[GGA-PBE] NiFeMn (P3m1), -2.25% uniaxial strain along [0001], other dimensions held: density of electronic states g(E) within roughly 0.2 eV on either side of the Fermi level = 1.234 states/eV per atom, average vF = 2.874 10⁵ m/s, strain energy per atom = 9.844 meV atom⁻¹, uniaxial stress σ (positive in tension) = -13.39 GPa
[PET-MAD-S 1.6 (machine-learned potential)] 2H-copper gallium oxide: V/N = 10.9 Å³/atom [experiment: CuGaO2 (R-3m): volume = 11.32 Å³/atom (diffraction)]
[CHGNet 0.3.0 (machine-learned potential)] MgZnAl4O8 (F-43m), +0.75% biaxial strain in the (111) plane: V/N = 9.8 Å³/atom
[r²SCAN] tetragonal lead titanate, -1.2% biaxial strain in the (110) plane: harmonic average of the effective mass of holes over crystal directions = 0.520 mₑ, strain energy per atom = 2.348 meV atom⁻¹, mean in-plane stress (negative in compression) = -2.409 GPa
[GGA-PBEsol] strontium stannate (Pm-3m), on the lattice of SrTiO3: static k value = 25.7 [experiment: unstrained SrSnO3 (perovskite, Pnma): static permittivity = 18 (ceramic, 293 K, at 1 MHz)]
[GGA-PBE] tetragonal barium titanate, -3.6% biaxial strain in the (001) plane: computed band gap = 1.86 eV [experiment: unstrained BaTiO3 (P4mm): band gap = 3.25 eV]
[GGA-PBEsol] ZnMgO2 (R-3m), -2.25% uniaxial strain along [0001], other dimensions held: computed minimum direct band gap = 3.085 eV [experiment: ZnMgO2 (alloy, P63mc): band gap = 4.5 eV (film)]
[PET-MAD-S 1.6 (machine-learned potential)] In2Pt (Fm-3m) (remark: without LO-TO splitting): highest-frequency Γ mode without LO–TO splitting = 132 cm^-1